Simulation summary

- Lu2Sc2SiBiTe2 (space group Cmmm): r2SCAN magnetic moment 0.00 μB/atom
- Zn2Ac (space group P63/mmc, #194): r2SCAN magnetic moment 0.25 μB/atom
- CaY2O4 (space group Fd-3m): r2SCAN formation energy -3.63 eV/atom
- (SF3)(BF4) (space group R3): optB86b-vdW volume 16.8 Å³/atom [experimental value: (SF3)(BF4) (Pnma): volume = 13.77 Å³/atom (diffraction)]
- Pb2PtZr6 (space group P-62m, #189): r2SCAN volume 22.7 Å³/atom
- La3Ga5O12 (space group Ia-3d), temperature: 300: Boltzmann equation in PET-MAD, on a structure that the potential relaxed and DFT didn't share of the lattice thermal conductivity that is tunnelling between modes at 300 K by the Boltzmann equation in a learned potential 11.40 %, share of the heat-carrying phonons' scattering that is by four-phonon collisions at 300 K by the Boltzmann equation in a learned potential 3.2 %, free path beyond which half of the heat is carried at 300 K by the Boltzmann equation in a learned potential 198.8 nm, lattice thermal conductivity along a at 300 K by the Boltzmann equation in a learned potential 6.72 W/(m K), lattice thermal conductivity along b at 300 K by the Boltzmann equation in a learned potential 6.72 W/(m K), lattice thermal conductivity along c at 300 K by the Boltzmann equation in a learned potential 6.72 W/(m K)
- Sr2Pd9Sb3 (space group C2/c): r2SCAN density 9.24 g/cm³, energy above competing phases -19 meV/atom, cohesive energy 4.09 eV/atom, states at Fermi level 0.45 per eV per atom
- Ca2Sr2As2O (space group I4/mmm, #139): r2SCAN shear modulus 43 GPa, Young's modulus 103 GPa
- SnAs (space group Pnnm): r²SCAN+rVV10 magnetic moment 0.00 μB/atom
- Ni2SrGe (space group P63/mmc, #194), (11-24) slab, no spin: PBEsol surface energy 1.21 J/m2
- Al2AuTa3C (space group Fd-3m, #227): r2SCAN bulk modulus 210 GPa
- CuCs3SiPoTe3 (space group P212121, #19): HSE06 formation energy -0.74 eV/atom
- Mg3Zr12N16 (space group Im-3m): r2SCAN least plasma energy over polarisations 5.03 eV, ratio of the second-greatest to the greatest of the three principal plasma energies 1, share of sunlight that a flat surface absorbs 44 %, transmittance of daylight through a film 10 nm thick 80 %, plasmonic quality −ε1/ε2 at 633 nm 0.00, reflectance at 633 nm 8 %
- Y3InS2 (space group P63/mmc): phonons alone in r²SCAN, at 300 K mean free path of electrons at 300 K in r2SCAN 2.7 nm
- Ta2Zn3Al14Ge (space group P21/m): r2SCAN volume 15.8 Å³/atom
- V3TlO9 (space group Cc, #9): r²SCAN+rVV10 volume 16.8 Å³/atom
- Ta7Ca6N14 (space group P-1, #2): r2SCAN volume 12.4 Å³/atom
- Ba7Cl2F12 (space group P-6, #174): r2SCAN bulk modulus 58 GPa
- Sn11GeSe24 (space group P-3m1, #164): r2SCAN volume 26.9 Å³/atom
- Sr6Ge3N4 (space group Ccce, #68), (100) slab: PBEsol ionization potential 2.76 eV
- SnCd3Cu9Sb3S13 (space group R3, #146): HSE06 computed least direct gap 2.08 eV, density 4.97 g/cm³, energy above competing phases 8 meV/atom
- Cd2Cu3PS6 (space group Cc, #9), temperature: 300: Boltzmann equation in PET-MAD, on a structure that the potential relaxed and DFT didn't mean width of the phonons, as a share of their frequency, at 300 K by the Boltzmann equation in a learned potential 10.53 %
- AlSi4C4N (space group Pmc21, #26): MPB, on r²SCAN with the gap of HSE06 shortest wavelength at which a waveguide's dispersion is anomalous 502 nm
- MgK2GeO4 (space group Pca21, #29): r²SCAN+rVV10 shear modulus 29 GPa, Young's modulus 75 GPa
- AlInMnS4 (space group I-4, #82): HSE06, on the structure from r²SCAN electronic permittivity 4.88
- Na3Li2Cu3Ti4O12 (space group C2/m): r²SCANh (remark: without LO-TO splitting) highest zone-center phonon 762 cm-1
- Zn2Gd5As3O5 (space group P3m1, #156), gap: HSE06, wavelength: 248, period: 100, width: 30, height: 150: Meep, on r²SCAN with the gap of HSE06 wire-grid extinction ratio at 248 nm 46.5 dB, wire-grid transmittance at 248 nm 42 %
- SnHgAg2Se2S2 (space group C2, #5): r2SCAN electron-phonon coupling λ with 0.05 holes per atom in r2SCAN 0.47, logarithmic mean energy of the phonons that couple with 0.05 holes per atom in r2SCAN 6.0 meV, superconducting temperature by anisotropic theory with 0.05 holes per atom in r2SCAN 0.6 K, superconducting temperature with 0.05 holes per atom in r2SCAN 0.5 K
- InBe2LiTe4 (space group I-4, #82): HSE06 computed least direct gap 2.06 eV
- Hf4TaNbAl2 (space group Amm2), (104) surface: r2SCAN surface energy 2.17 J/m2
- Co3FeLu2 (space group P4332, #212), (111) slab: r2SCAN surface energy 1.86 J/m2
- CdBe5Se6 (space group P-4m2), (201) surface: r2SCAN (remark: may be polar) surface energy 0.52 J/m2